Computed values

Compound; Space group; Case; Theory; Result; experimental value
rhombohedral scandium copper sulfide ScCuS2; R3m; -; PBEsol; static refractive index n(0) averaged over directions 3.311; -
monoclinic bismuth gallium oxide BiGaO3; Cm; at 12 GPa; LDA; static refractive index n(0) averaged over directions 2.452; -
tetragonal GeSiC2; P-4m2; at 2 GPa; PBEsol; static refractive index n(0) averaged over directions 2.745; -
tetragonal yttrium indium aluminum nitride YIn2AlN4; I-4; -; PBEsol; static refractive index n(0) averaged over directions 2.611; -
LiLuOS; P4/nmm; -; PBEsol; "static refractive index n(0) averaged over directions 2.320; birefringence (ne − no) -0.125"; -
GaAl2N3; Imm2; -; PBEsol; static refractive index n(0) averaged over directions 2.232; GaAl2N3 (alloy, P63mc): refractive index = 2.174 (film, in the basal plane, prism coupling at 632.8 nm)
tetragonal LuSi2NbO8; I-4m2; -; PBEsol; "static refractive index n(0) averaged over directions 2.132; birefringence (ne − no) 0.084"; -
wurtzite gallium nitride; -; +3% biaxial strain in the (11-20) plane; r2SCAN; static refractive index n(0) averaged over directions 2.385; unstrained GaN (wurtzite, P63mc): refractive index = 2.33 (visible range)
orthorhombic Al3P2As; Imm2; -; PBEsol; static refractive index n(0) averaged over directions 2.955; -
tetragonal Al5PAs4; I-4; -; PBEsol; static refractive index n(0) averaged over directions 3.044; -
triclinic CaMgTl2BrCl5; P1; -; r2SCAN; static refractive index n(0) averaged over directions 1.858; -
tetragonal cesium lithium zinc telluride CsLiZnTe2; I-4m2; -; PBEsol; static refractive index n(0) averaged over directions 2.510; -